Formula	Symmetry	Case	Functional	Remark	Result	expt.
rhombohedral ordered Sn0.125Si0.875C	R3m	-	DFT (PBE)	-	calculated widest gap in the density of states around E_F 0.402 eV; calculated gap between the highest occupied and lowest unoccupied levels 0.402 eV	-
Mg2SnZn3S3Se3	P31m	Sb substituting for Se, 1 in 9	hybrid DFT (HSE06)	doubtful: the step to a band edge, which was taken from another method's bands, may not hold here	calculated widest gap in the density of states around E_F 0.570 eV; calculated gap between the highest occupied and lowest unoccupied levels 0.570 eV	-
orthorhombic Br2CdI2Mg	Pmm2	Te_Br center (next to 2 Cd), 25% Te	PBE0@PBE	doubtful	calculated widest gap in the density of states around E_F 1.974 eV	-
rhombohedral ordered AlP0.5Sb0.5	R3m	Sn_Sb center, 1 in 7	DFT (r2SCAN)	-	calculated widest gap in the density of states around E_F 0.460 eV; calculated gap between the highest occupied and lowest unoccupied levels 0.000 eV	-
monoclinic As7B4Ga3	Cm	-	HSE06@PBE	-	calculated widest gap in the density of states around E_F 0.999 eV	-
KInP2S7	C2	neutral S vacancy (site 4 of 4), 33-atom cell	HSE06@PBE	-	calculated widest gap in the density of states around E_F 3.017 eV; calculated gap between the highest occupied and lowest unoccupied levels 3.017 eV	-
triclinic ordered Hf0.25Zr0.75O2	P1	-	HSE06@PBE	-	calculated widest gap in the density of states around E_F 5.627 eV; calculated gap between the highest occupied and lowest unoccupied levels 5.627 eV	-
tetragonal Cd2HgTe4Zn	I-4	-	HSE06@PBE	-	calculated widest gap in the density of states around E_F 1.036 eV; calculated gap between the highest occupied and lowest unoccupied levels 1.036 eV	-
gallium(III) antimonide (GaSb)	-	As_Sb center, 1 in 16	r2SCAN+D3(BJ)-ATM	-	calculated widest gap in the density of states around E_F 0.480 eV; calculated gap between the highest occupied and lowest unoccupied levels 0.480 eV	undoped GaSb (zincblende, F-43m): band gap = 0.81 eV (4 K)
monoclinic Ca2MnO8Ti2	C2/m	-	hybrid DFT (HSE06)	-	calculated widest gap in the density of states around E_F 4.022 eV; calculated gap between the highest occupied and lowest unoccupied levels 4.022 eV; max. atomic spin moment m_s 2.618 Bohr magnetons	-
tetragonal CdMoO6Te	P-42_1m	Zn_Cd center, 1 in 4	rev-vdW-DF2	-	calculated widest gap in the density of states around E_F 3.000 eV; calculated gap between the highest occupied and lowest unoccupied levels 3.000 eV	undoped CdMoO6Te (tetragonal, P-421m): band gap = 3.59 eV
hexagonal ordered W0.75Mo0.25S2	P-6m2	neutral V_S center (site 2 of 4), 48-atom cell	PBE+D3(BJ)	-	calculated widest gap in the density of states around E_F 0.414 eV; calculated gap between the highest occupied and lowest unoccupied levels 0.414 eV	W0.75Mo0.25S2 (alloy, P63/mmc): optical gap = 1.9 eV (1 layer, reflectance contrast at room temperature)
tetragonal CO4Si	I4_1md	-	HSE06@PBE	-	calculated widest gap in the density of states around E_F 7.098 eV; calculated gap between the highest occupied and lowest unoccupied levels 7.098 eV	-
rhombohedral ordered GeS0.5Te0.5	R3m	neutral Ge_Te center, 28-atom cell	hybrid DFT (HSE06)	-	calculated widest gap in the density of states around E_F 0.791 eV; calculated gap between the highest occupied and lowest unoccupied levels 0.000 eV	-
cubic aluminium nitride (AlN)	Fm-3m	-	RPBE	-	calculated widest gap in the density of states around E_F 4.487 eV; calculated gap between the highest occupied and lowest unoccupied levels 4.487 eV	AlN (phase not stated): band gap = 6.2 eV (extrapolated to 0 K, Varshni fit)
orthorhombic Cd2MgTe5Zn2	Imm2	As_Te center (site 5 of 5), 20% As	PBE+D3(BJ)	-	calculated widest gap in the density of states around E_F 0.769 eV; calculated gap between the highest occupied and lowest unoccupied levels 0.000 eV	-
layered Li2MnO3	C2/m	neutral V_Li center (site 3 of 3), 36-atom cell	DFT (LDA)	-	calculated widest gap in the density of states around E_F 1.284 eV; calculated gap between the highest occupied and lowest unoccupied levels 0.000 eV	undoped Li2MnO3 (C2/m): band gap = 2.17 eV (powder, diffuse reflectance)
monoclinic AgLiNbO6Ta	C2	neutral Nb_i center, 30-atom cell	HSE06@PBE	-	calculated widest gap in the density of states around E_F 2.097 eV; calculated gap between the highest occupied and lowest unoccupied levels 0.850 eV; net spin magnetic moment per cell 0.993 Bohr magnetons; max. atomic spin moment m_s 0.423 Bohr magnetons	-
MgS	P63mc	neutral Mg interstitial, 64-atom cell	DFT (PBE)	-	calculated widest gap in the density of states around E_F 2.475 eV; calculated gap between the highest occupied and lowest unoccupied levels 0.304 eV	-
Mg3CdZn2O6	P3m1	neutral Zn vacancy (site 1 of 2), 36-atom cell	PBE+D3	doubtful: the moment doesn't fit the electron count, so bands are partly filled on this k-mesh	calculated widest gap in the density of states around E_F 1.002 eV; calculated gap between the highest occupied and lowest unoccupied levels 0.000 eV	-
LaYTa2O8	P2	-	HSE06@PBE	-	calculated widest gap in the density of states around E_F 5.855 eV; calculated gap between the highest occupied and lowest unoccupied levels 5.855 eV	-
trigonal GaIn3Se2Te2	P3m1	I_Te center (next to 3 In), 12.5% I	DFT (LDA)	-	calculated widest gap in the density of states around E_F 0.229 eV; calculated gap between the highest occupied and lowest unoccupied levels 0.000 eV	-
demicheleite-(Cl) (bismuth thiochloride)	-	neutral V_Bi center, 24-atom cell	PBE+D3	-	calculated widest gap in the density of states around E_F 0.777 eV; calculated gap between the highest occupied and lowest unoccupied levels 0.240 eV	undoped BiSCl (SbSI type, Pnma): band gap = 1.89 eV
monoclinic MgO6Zn5	Cm	neutral V_O center (site 5 of 6), 36-atom cell	DFT (PBE)	-	calculated widest gap in the density of states around E_F 1.820 eV; calculated gap between the highest occupied and lowest unoccupied levels 1.820 eV	-
LuAsO4	I41/amd	P substituting for As, 1 in 8	DFT (PBEsol)	-	calculated widest gap in the density of states around E_F 3.877 eV; calculated gap between the highest occupied and lowest unoccupied levels 3.877 eV	-
tetragonal HfO8Si2Zr	I-4	-	PW91	-	calculated widest gap in the density of states around E_F 4.302 eV; calculated gap between the highest occupied and lowest unoccupied levels 4.302 eV	-
monoclinic Mg2O3Zn	P2/m	-	HSE06@PBE	-	calculated widest gap in the density of states around E_F 4.570 eV; calculated gap between the highest occupied and lowest unoccupied levels 4.570 eV	-
orthorhombic Br2Mo2S	Cmcm	neutral S_i center, 30-atom cell	r2SCAN+D3(BJ)-ATM	-	calculated widest gap in the density of states around E_F 1.233 eV; calculated gap between the highest occupied and lowest unoccupied levels 1.233 eV	undoped Br2Mo2S (Cmcm): band gap = 1.64 eV (292 K, scanning tunnelling spectroscopy)
monoclinic Cd4MgSe3Te2	Cm	neutral V_Se center (next to 4 Cd), 30-atom cell	PBE0@PBE	-	calculated widest gap in the density of states around E_F 2.757 eV; calculated gap between the highest occupied and lowest unoccupied levels 2.757 eV	-
tetragonal GePt2SiTi2	P-4m2	-	HSEsol	-	calculated widest gap in the density of states around E_F 1.619 eV; calculated gap between the highest occupied and lowest unoccupied levels 1.619 eV	-
hexagonal boron nitride (BN)	P-6m2	Ge_B center (site 2 of 2), 1 in 18	HSE06@PBE	-	calculated widest gap in the density of states around E_F 2.172 eV; calculated gap between the highest occupied and lowest unoccupied levels 1.711 eV; net spin magnetic moment per cell 1 Bohr magnetons; max. atomic spin moment m_s 0.195 Bohr magnetons	undoped BN (P-6m2): optical gap = 6.04 eV (deep-UV cryogenic micro-photoluminescence of the exciton)
Ga4C3	R-3m	-	HSE06@PBE	-	calculated widest gap in the density of states around E_F 0.978 eV; calculated gap between the highest occupied and lowest unoccupied levels 0.978 eV	-